Simulation summary

Within SevenNet-0 (machine-learned potential), lithium fluoride (LiF) is found to have an average volume per atom of 8.5 Å^3/atom. As measured, it has a volume of 8.17 Å³/atom (diffraction).
HfMo2Si6 (space group C222) was studied in r2SCAN, where its average volume per atom equals 14.2 Å^3/atom.